trigonal SrNiSeO6 in P312, at 4 GPa | PET-MAD-S 1.6 (machine-learned potential) | atomic volume: 11.9 Å^3/atom
monoclinic NaTlCdSe2 in C2/m, on the lattice of NaTlCdTe2 | PBEsol | calculated minimum direct energy gap: 0.924 eV
β-hafnium nitride bromide | HSE06+D3(BJ) | atomic volume: 17.7 Å^3/atom; vs observed: HfNBr (Pmmn): volume = 21.12 Å³/atom (diffraction)
Ti3Ir2CoAl3 in P-62m | PBEsol | atomic volume: 14.4 Å^3/atom